Computed values

With r2SCAN+rVV10, we obtain for AgZnInTe3(011) surface [C2221] a surface energy of 0.40 J/m2.
Calculations on Ba2AuBi [Fm-3m] with r2SCAN+rVV10 yield a magnetic moment of 0.00 μB/atom.
Calculations on Ba3In4Bi4(001) surface [Immm] with r2SCAN+rVV10 yield a surface energy of 0.48 J/m2.
With r2SCAN+rVV10, we obtain for the (10-13) surface of Sr5Nb4O15 [P-3m1] a surface energy of 1.24 J/m2.
Calculations on Y2Ge5(110) surface [Pmmn] with DFT-r2SCAN yield a work function of 3.76 eV.
Calculations on Ba2MgSi2O7(101) surface [P-421m] with DFT-r2SCAN yield an ionization potential of 5.23 eV.
Calculations on MgAg7Zn4(001) surface [Cmmm] with DFT-r2SCAN yield a surface energy of 1.02 J/m2.
Calculations on Zr3AlO [Cmcm] with DFT-r2SCAN yield a density of 6.10 g/cm³, an energy above competing phases of 3 meV/atom, a cohesive energy of 6.11 eV/atom and a states at Fermi level of 0.48 per eV per atom.
With DFT-r2SCAN, we obtain for Ac4Ir6O19 [I23] a volume of 13.4 Å³/atom.
With DFT-HSE06, we obtain for LuY35Mo6O72 [P1] a calculated band gap of 3.64 eV.
Calculations on a C_{S} center in Ba3SiS5 [Pnma] with the study of a defect (r2SCAN+rVV10, against HSE06's band edges) yield a defect's formation energy in mid-gap, under the growth that favours it of 3.92 eV.
With DFT-PBEsol, we obtain for a dilute Ge solute in Ti2GaC MAX phase [P63/mmc] a heat of solution of Ge on C's site of 1.92 eV, a heat of solution of Ge on C's site at saturation of 3.33 eV and a change of volume by one atom of Ge on C's site of 13.4 Å³.
With DFT-r2SCAN, we obtain for MgMoN2 [P63/mmc] a formation energy of -0.69 eV/atom.
In the lab, Ti2Cu3 (P4/nmm) shows a volume of 13.67 Å³/atom (diffraction). With DFT-r2SCAN, we obtain for Ti2Cu3 [P4/nmm] a volume of 13.5 Å³/atom.
Calculations on Zr4Ni2N [Fd-3m] with DFT-r2SCAN yield an energy of the cheapest swap of two unlike atoms of 0.95 eV.
With r2SCAN+rVV10, we obtain for Ag8Cu8Zn7ZrSn8Se32 [I-4] a formation energy of -0.43 eV/atom.
With r2SCAN+rVV10, we obtain for Y6GaTe2S3(11-1) surface [C2/m] a surface energy of 1.01 J/m2.
With DFT-r2SCAN, we obtain for Lu2Se(10-10) surface [P63/mmc] a surface energy of 0.82 J/m2.
Calculations on Bi5Cu4S10 [C2/m] with r2SCAN+rVV10 yield an elongation of the equilibrium shape of 1.06, a flatness of the equilibrium shape of 1.23, a share of the equilibrium shape on its main form of face of 29 %, a mean surface energy of the equilibrium shape of 0.50 J/m², a formation energy of a 5 nm particle of -0.292 eV per atom and a sphericity of the equilibrium shape of 0.91.
When MnWO4 (P2/c) is measured, the formation enthalpy is -315.52 kcal/mol (298 K, derived using literature thermochemical data, hydrogen reduction equilibrium). Calculations on MnWO4 [P2/c] with r2SCAN+U yield a formation energy of -2.25 eV/atom.
With a search for surface states (r2SCAN+rVV10), we obtain for ZnGaPS [Pmm2] a calculated reach of empty surface states into the gap of 0.00 eV, a calculated reach of filled surface states into the gap of 0.00 eV and a calculated part of the gap that surface states fill of 0.00 eV.
With r2SCAN+rVV10, we obtain for Ni2HfGa [Fm-3m] a shear modulus of 41 GPa and a Young's modulus of 114 GPa.
Calculations on GaTi3N4 [Pm-3m] with r2SCAN+rVV10 yield a volume of 9.5 Å³/atom.
With DFT-r2SCAN, we obtain for Cd2Ge2AsP3 [C2] an electron mass in the lightest direction of 0.08 mₑ, an electron mass in the heaviest direction of 0.10 mₑ, an electrons' distance to the next band at their edge of 0.65 eV, an electrons' least distance to the next band, among the states near their edge of 0.57 eV, a distance from the electrons' edge to the other spin's of 0.00 eV and a hole mass in the lightest direction of 0.17 mₑ.
Calculations on cuspidine-type Gd4Ga2O9 with HSE06, on the structure from r2SCAN, of the electrons alone, at long wavelengths yield a refractive index of 1.890 and a birefringence of 0.027.
Calculations on Zr3Co [P-3m1] with DFT-r2SCAN (remark: the magnetic order is undecided) yield a magnetic moment of 0.00 μB/atom.
Calculations on defect chalcopyrite HgIn2Se4 with r2SCAN+rVV10 yield an energy of the cheapest swap of two unlike atoms of 0.22 eV.
Experimentally, Sr2FeTaO6 (alloy, Pnma) has a band gap of 2.08 eV (nanostructure, diffuse reflectance). Calculations on Sr2FeTaO6 [C2/m] with DFT-HSE06 yield a calculated least direct gap of 3.67 eV.
With DFT-HSE06, we obtain for KBi(CO3)2 [C2/c] a calculated band gap of 5.88 eV.
Calculations on the (111) surface of Sc2AuZn [P4/mmm] with r2SCAN+rVV10 yield a surface energy of 1.57 J/m2.
Calculations on CrSeCl [Pmmn] with r2SCAN+rVV10 yield a barrier to sliding of 6.32 meV/Å² and a barrier to sliding, at the harder gap if there are two of 6.32 meV/Å².
Calculations on Cu16HgZn7Ge8S32 [P-42m] with r2SCANh yield a magnetic moment of 0.00 μB/atom.